According to HSE03, ZrTiSr2O6 (P4/mmm) has a calculated VBM–CBM gap of 3.56 eV.

At the SCAN level, ordered AlP0.6Sb0.4 (R3m) shows an electron effective mass of 0.34 m₀.

According to HSEsol, ordered In0.4Al0.6As (R3m) has a calculated smallest valence-to-conduction band gap at the same k-point of 1.492 eV.

At the HSE06@PBE level, tantalum pentoxide (C2/m) (relaxed from C2/m) shows a calculated smallest valence-to-conduction band gap at the same k-point of 3.905 eV. As measured, Ta2O5 (Amm2) has a band gap of 4.0 eV (powder, diffuse reflectance).

At the GFN1-xTB (tight binding) level, AlGa2P3 (Imm2) shows a lowest optical phonon frequency at Γ (imaginary shown as negative) of 89.79 1/cm.

According to MACE-MPA-0+D3(BJ) (machine-learned potential), ReLa3O8 (Cmcm) (+0.5% axial strain in the [100] direction) has a volume of 14.1 Å³ per atom. Measurements on unstrained ReLa3O8 (P21/m) find a volume of 13.90 Å³/atom (diffraction).

At the DFT (PBE) level, quartz (silica) (P3221) (+1% axial strain in the [0001] direction) shows a static dielectric constant κ of 4.6. As measured, unstrained SiO2 (quartz, P3121) has a static permittivity of 4.5 (at 1.8 GHz).

At the PET-MAD-S 1.6+D3(BJ) (machine-learned potential) level, sodium hydrosulfide (P21/m) ([001], [010] shear strain component = +1.8%) shows a lowest optical phonon frequency at Γ (imaginary shown as negative) of 79.95 1/cm.

At the PET-OMat-S (machine-learned potential) level, m-zirconia (-1% (010) biaxial strain) shows a volume of 11.9 Å³ per atom. Experimentally, unstrained ZrO2 (P21/c) has a volume of 11.73 Å³/atom (298 K, diffraction).

According to DFT (PBEsol), 8H-silicon carbide (P63mc) (+3% (0001) biaxial strain) has an a of 3.172 angstrom, a c-axis length of 20.02 angstrom, a mass per unit volume of 3.054 g/cc, a mean nearest-neighbour distance of 1.894 angstrom, a shortest C–neighbor distance in the first coordination shell of 1.892 angstrom and a longest C–X distance (X = first-shell neighbor) of 1.931 angstrom. In the lab, unstrained SiC (8H, P63mc) shows a = 3.079, c = 20.147 Å. In the lab, unstrained SiC (α (6H), P63mc) shows a density of 3.2 g/cm³.

At the DFT (PBE) level, n = 2 Ruddlesden–Popper Ti2Sr3O7 (-2% (001) biaxial strain) shows a direction-averaged hole mass mh (harmonic mean) of 1.401 m₀, a total energy per atom referenced to zero strain of 10.05 meV atom⁻¹ and a direction-averaged in-plane stress σip (positive for tension) of -6.245 GPa.

According to HSE06 hybrid DFT, cubic perovskite potassium zinc fluoride has a calculated smallest valence-to-conduction band gap at the same k-point of 8.010 eV.

At the rigid-ion Morse (force field) level, Zn2MgO3 (Imm2) (+2% (001) biaxial strain) shows a total energy per atom referenced to zero strain of 1.866 meV atom⁻¹ and a direction-averaged in-plane stress σip (positive for tension) of 1.175 GPa.

According to DFT (PBEsol), SnCdGe2O7 (C2) (+1% axial strain in the [100] direction) has an electron effective mass of 0.24 m₀.

At the DFT-LDA level, ordered In0.5Ga0.5S (I222) shows an E_form of -0.52 eV atom⁻¹.

At the DFT (PBE) level, a sheet of Bi2Se3 shows a lowest optical phonon frequency at Γ (imaginary shown as negative) of 37.70 1/cm.

At the DFT (PBE) level, Sr2PbO4 (I4/mmm) (at 4 GPa) shows a C33 of 223.5 GPa, a C44 of 48.48 GPa, a νH of 0.295, a longitudinal sound velocity vl (polycrystalline) of 5.284 km s⁻¹, a polycrystalline transverse sound velocity of 2.849 km s⁻¹ and a θD from the mean sound velocity of 374.4 K.

According to DFT (PBE), Sr2AgCBr (P4/mmm) has a calculated VBM–CBM gap of 0.00 eV.

At the DFT-LDA level, disilicon dinitride oxide (Cmc21) (+2% (001) biaxial strain) shows a total energy per atom referenced to zero strain of 10.48 meV atom⁻¹ and a direction-averaged in-plane stress σip (positive for tension) of 7.214 GPa.

According to DFT (PBEsol), bismutocolumbite (bismuth niobate) has a volume of 14.0 Å³ per atom. As measured, it has a volume of 13.83 Å³/atom (diffraction).

At the r2SCAN meta-GGA level, Mo2SSe2Te (Pm) (-3% strain along the [010] axis, no transverse cell relaxation) shows a calculated VBM–CBM gap of 0.78 eV.

According to AM05, Ta5AlSiC3 (R3m) has a density of states within about 0.2 eV of the Fermi energy of 0.345 states/eV per atom.

At the PBE+D3(BJ) level, Zintl phase sodium thallide shows an E_form of -0.14 eV atom⁻¹. Experiment gives it a formation enthalpy of -9 kcal/mol (298 K).

According to DFT (PBE), InCuPI (I212121) ([010], [001] shear strain component = +4.5%) has a total energy per atom referenced to zero strain of 2.520 meV atom⁻¹ and a shearing stress (τ) of 0.633 GPa.